DFT results

[r2SCAN] Pt3S (space group Cmcm): ΔE_f = -0.02 eV atom⁻¹
[HSE06+D3] monoclinic I₂Se₂Zr (space group #12): theoretical minimum direct energy gap = 2.035 eV
[vdW-DF2] tetrataenite (FeNi), +1.5% biaxial strain in the (110) plane, other dimensions held: lowest q = 0 optical phonon frequency ν_opt (minus sign if imaginary) = 159.4 cm-1
[HSE06] triclinic ordered In₀.₅Ga₀.₅Se (space group #2): ΔE_f = -0.58 eV atom⁻¹
[HSE12s] beta-O₂Pb (space group #136): average volume per atom = 13.5 Å³ per atom; vs expt.: volume = 13.88 Å³/atom (diffraction)
[optB88-vdW] tetragonal MoNb₂Zn (space group #123): average volume per atom = 16.5 Å³ per atom
[r2SCAN] W2MoC3 (space group Cm): λ_e-ph = 0.168, conduction-electron mean free path at room temperature = 22.85 nm
[optB86b-vdW] NbAs2 (space group C2/m), +0.5% biaxial strain in the (001) plane: average volume per atom = 18.3 Å³ per atom; vs expt.: unstrained NbAs2 (C2/m): volume = 18.01 Å³/atom (295 K, diffraction)